DFT results

Calculations on monoclinic ordered La3As1.5P0.5 (space group Cm) (+0.5% strain applied along the [100] axis) with r2SCAN yield a length of lattice vector a of 22.33 angstrom, a cell parameter along the b axis of 4.306 angstrom, a length of lattice vector c of 7.450 angstrom, a volumetric mass density of 5.362 g/cc, an average nearest-neighbor distance of 2.975 angstrom and a shortest bond length from P to its first coordination sphere of 2.922 angstrom.
Calculations on tetragonal SrCa2Ga (space group P4/mmm) with OFR2 yield an atomic volume of 35 Å3/atom.
With r2SCAN, we obtain for CuGeTe (space group Pmn21) a formation energy per atom of 0.1 eV/atom.
Calculations on PtN2O2 (space group R-3m) (at 1 GPa) with rVV10 (remark: doubtful: it relaxed to a cell whose proportions differ from the given one's by over 8%) yield an atomic volume of 13 Å3/atom.
With r2SCAN, we obtain for eta-AuSn4 (space group Ccce) (+1.6% uniaxial strain along [100]) a min. optical phonon freq. at Γ (imag. as negative) of 30.02 1/cm.
With r2SCAN+rVV10, we obtain for trigonal Pt2CuAl2 (space group P3m1) a c-axis resistivity–mean free path product of 15.48 10⁻¹⁶ Ω m².
With SOGGA11, we obtain for orthorhombic HfNbW2C4 (space group Pmm2) a D(E) averaged from about 0.2 eV below to about 0.2 eV above EF of 0.393 states/eV per atom.
Calculations on ReB3 (space group R-3m) with PET-MAD-S 1.6 (machine-learned potential) yield a formation energy per atom of -0.1 eV/atom.
Calculations on Rb2RuBr6 (space group Fm-3m) with PBEsol+DMFT yield a highest long-lived on-site d-electron moment in the paramagnetic (PM) phase of 1.766 μ_B and a maximum instantaneous local moment of a d shell of 2.157 μ_B.
With PBEsol, we obtain for ZnAl4As4S (space group R3m) (+2.4% biaxial strain in the (0001) plane) a min. optical phonon freq. at Γ (imag. as negative) of 50.44 1/cm.
Calculations on tetragonal HfRuNiSi2 (space group I-4m2) with rVV10 yield a D(E) averaged from about 0.2 eV below to about 0.2 eV above EF of 0.482 states/eV per atom.
Calculations on monoclinic ordered Ge0.5Sn0.5Te0.5Se0.5 (space group Cm) with vdW-DF-cx yield a formation energy per atom of -0.3 eV/atom.
With HSE06, we obtain for cubic Laves phase NdIr2 a D(E) averaged from about 0.2 eV below to about 0.2 eV above EF of 1.002 states/eV per atom, an electron spin polarization in an energy window around EF of 70.52 % and a maximum local spin moment of 3.469 μ_B.
Calculations on monoclinic ordered BaAgBiSe0.5S2.5 (space group Pm) with MS2 (remark: doubtful: it includes the strain energy of another functional's geometry) yield an energy of mixing ΔE_mix (reference states: BaAgBiSe3 and BaAgBiS3, both in space group P21/m) of 3.671 meV/atom.
Calculations on rhombohedral ordered AlP0.25As0.5Sb0.25 (space group R3m) (+3% strain applied along the [0001] axis) with PBEsol yield a min. optical phonon freq. at Γ (imag. as negative) of 48.73 1/cm, an average κL at 300 K of 24.56 W/m-K, a phonon thermal conductivity perpendicular to the c-axis at 300 K of 29.43 W/m-K and a mean phonon thermal conductivity κph at 300 K, excluding phonon-isotope scattering of 24.74 W/m-K.
Calculations on WGe5C6 (space group C222) with PBEsol yield a D(E) averaged from about 0.4 eV below to about 0.4 eV above EF of 0.321 states/eV per atom.
Calculations on rhombohedral ordered Si0.4Ge0.6 (space group R3m) with PBEsol yield an atomic volume of 22 Å3/atom.
With ωB97X, we obtain for rhombohedral MgSc2GeO6 (space group R-3) a calculated band gap of 11.9 eV.
With HISS, we obtain for Zn2GeO4 (space group Imma) (remark: without LO-TO splitting) a highest Γ-point phonon frequency of 747 1/cm. As measured, Zn2GeO4 (R-3) has a highest zone-centre phonon of 802 cm⁻¹ (micro-Raman).
Calculations on α-vanadium pentoxide (space group Pmmn) with MACE-MPA-0 (machine-learned potential) (remark: doubtful: it relaxed to a cell whose proportions differ from the given one's by over 8%; without LO-TO splitting) yield a highest Γ-point phonon frequency of 1019 1/cm. When V2O5 (Pmmn) is measured, the highest zone-centre phonon is 992 cm⁻¹ (Raman spectroscopy).
With SCAN, we obtain for monoclinic ordered ScCuSTe0.5Se0.5 (space group Cm) (remark: doubtful: it includes the strain energy of another functional's geometry) an energy of mixing ΔE_mix (reference states: ScCuSSe and ScCuSTe, both in space group C2/m) of 12.37 meV/atom.
Calculations on cubic Mn2CrSn (space group F-43m) with HSE03 (remark: without LO-TO splitting) yield a highest Γ-point phonon frequency of 195 1/cm.
With optB86b-vdW, we obtain for monoclinic C4Nb5Mo3 (space group Cm) (remark: doubtful: it includes the strain energy of another functional's geometry) an energy of mixing ΔE_mix (reference states: CMo2 and CNb2, both in space group P-3m1) of -21.43 meV/atom.
Calculations on cubic Zn4Si (space group Im-3m) with PBEsol yield a min. optical phonon freq. at Γ (imag. as negative) of 16.91 1/cm.